First-principles data

| Compound | Space group | Theory | Calculated band gap [eV] | experiment |
|---|---|---|---|---|
| hexagonal gallium(II) telluride | P6₃/mmc | r2SCAN+D3(BJ)-ATM | 0.6 | GaTe (P63/mmc): smallest direct gap = 1.45 eV (film, optical transmission) |